compound; space group; case; functional; remark; result; experimental value
Fr3Cu3Sb2; R-3m; -; PET-MAD-S 1.6 (machine-learned potential); -; volume per atom 35.5 Å³/atom; -
CrSeI; P21/m; Sb substituting for Se, 1 in 8; LAK; doubtful: it includes the strain energy of another functional's geometry; ΔE_sub 2.29 eV; -
Fe5Ir4; I4/mmm; -; PBEsol; not the ground state; "mean density of states in a window of roughly ±0.4 eV centred on EF 1.343 states/eV per atom; spin polarisation of the electronic states near the Fermi level 1.11 %; G_VRH 153.1 GPa; Hill Young's modulus EH 378.5 GPa; c11 477.4 GPa; c12 112.4 GPa"; -
ordered In0.25Al0.75P (010); Cm; t_film = 3.9 Å; PBEsol; -; CBM depth below vacuum 3.80 eV; -
theta-Al2Cu; -; Nb-for-Cu substitution (NbCu), 25% Nb-doped; r2SCAN; -; "lattice parameter along the a axis 6.058 angstrom; lattice constant c 5.090 angstrom; mean distance between the dopant and its 10 nearest neighbours 2.691 angstrom; change in cell volume per atom 8.139 %"; -
Nb3ZnMgIn; I4/mmm; -; PBEsol; -; "mean density of states in a window of roughly ±0.4 eV centred on EF 0.506 states/eV per atom; ΔH_mix relative to Nb3ZnIn2 (P4/mmm) and Nb3ZnMg2 (P4/mmm) -76.73 meV per atom"; -
Zr3Pt2NiGe3; Imm2; -; PBEsol; -; "hole effective mass (harmonic mean over directions) 0.519 m0; G_VRH 69.97 GPa; Hill Young's modulus EH 182.5 GPa; highest Γ-point phonon frequency of the simulation cell 254.6 cm-1; ν (Hill average) 0.304; speed of sound (longitudinal, polycrystalline) 5.123 km s⁻¹"; -
Nb5WCN5; Cm; neutral vacant N site (VN) (site 5 of 5), 36-atom supercell; MS1; -; mean density of states in a window of roughly ±0.4 eV centred on EF 0.270 states/eV per atom; -
BaLaNi2As2 (11-20); P-3m1; t_film = 8.2 Å; vdW-DF-C09; -; work function φ 3.00 eV; -
Sc4BBi2; I4/mmm; Sb-for-Bi substitution (SbBi), 1-in-10 replacement; SevenNet-l3i5 (machine-learned potential); -; ΔE_sub -0.58 eV; -
SmCsSe2; R-3m; -; PBEsol; -; magnetic moment 1.25 μB per atom; -
YScPd2Ga2; P-3m1; -; PBEsol; -; mean density of states in a window of roughly ±0.2 eV centred on EF 0.557 states/eV per atom; -
Fe4Ge (110); I4/m; t_film = 8.7 Å; PBEsol; -; surface energy 3.12 J/m²; -
NiCuF6 (11-20); R-3; t_film = 7.3 Å; r2SCAN; doubtful; largest local magnetic moment (spin contribution) 2.027 μ_B; -
V7Co; I4/mmm; -; MACE-MPA-0 (machine-learned potential); -; volume per atom 13.0 Å³/atom; -
YScPt4Al2; P-6m2; Ni substituting for Al, 1 in 8; PET-OMat-S (machine-learned potential); -; ΔE_sub 1.74 eV; -
Ti5Nb (110); Amm2; t_film = 7.8 Å; PBEsol; -; mean density of states in a window of roughly ±0.2 eV centred on EF 1.389 states/eV per atom; -
hcp Ag; P63/mmc; Nb substituting for Ag, 4.17% Nb; r2SCAN+rVV10; -; mean density of states in a window of roughly ±0.4 eV centred on EF 0.355 states/eV per atom; -
CdP2; Pna21; B substituting for P (site 2 of 2), 1 in 16; PBEsol; doubtful; theoretical maximum gap around the Fermi energy 0.380 eV; undoped CdP2 (P43212): band gap 2.06 eV (single crystal, 300 K)
Fe3Pt2Ni5 (110); P4/mmm; t_film = 5.5 Å; r2SCAN; -; "mean density of states in a window of roughly ±0.2 eV centred on EF 0.934 states/eV per atom; spin polarisation of the electronic states near the Fermi level -61.62 %; largest local magnetic moment (spin contribution) 3.349 μ_B"; -
La2Pt4CuSi3; C222; -; HSE06; -; mean density of states in a window of roughly ±0.4 eV centred on EF 0.382 states/eV per atom; -
RuPt; R-3m; (10-11) surface, 9.3 Å film; PET-OMat-S (machine-learned potential); -; surface energy 2.37 J/m²; -
NbAu2; P6/mmm; -; PBEsol; -; heat of formation -0.20 eV per atom; -
Cs2LiIrBr6; P-3m1; Te-for-Br substitution (TeBr), 1-in-18 replacement; r2SCAN+D3(BJ)-ATM; -; ΔE_sub 2.28 eV; -
NbW3S3Se5; Pm; -; rev-vdW-DF2; -; mean density of states in a window of roughly ±0.4 eV centred on EF 0.278 states/eV per atom; -
Sc2Ni3Si; P63/mmc; (10-10) surface, 8.6 Å film; PBEsol; -; work function φ 3.65 eV; -
Zr6Bi2As; P31m; In-for-Bi substitution (InBi), 1-in-6 replacement; r2SCAN; -; mean density of states in a window of roughly ±0.4 eV centred on EF 0.672 states/eV per atom; -
Mg3Zn4O7; C2; neutral O vacancy (site 2 of 4), 28-atom cell, from the pure elements; vdW-DF; doubtful: it includes the strain energy of another functional's geometry; ΔEf 4.27 eV; -
WCo (10-10); R-3m; t_film = 6.2 Å; PBEsol; doubtful: the cells may be in different spin or electronic states, so their differences needn't come from the stated change; spin polarisation of the electronic states near the Fermi level -11.08 %; -
LaRhAsF (101); P4/nmm; t_film = 7.3 Å; r2SCAN; -; IP 2.90 eV; -
Ti6VSb2; P-62m; neutral Sb-on-Ti antisite (13-fold site), 27-atom cell, from the pure elements; r2SCAN+D3(BJ); -; ΔEf 1.75 eV; -
CuAl2Se4; I-42m; S-for-Se substitution (SSe), 1-in-20 replacement; r2SCAN; -; mean density of states in a window of roughly ±0.4 eV centred on EF 0.511 states/eV per atom; -